With r²SCAN, we obtain for B20 manganese silicide (uniaxial strain ε = +0.5% along [001]) a net moment of 1.03 μB per atom. When MnSi (P213) is measured, the net moment is 0.2 μB/atom (at 5 K, from the saturated magnetisation, on a single crystal).
Calculations on NaMnO2 in P2/c with WC yield a net moment of 0.00 μB per atom.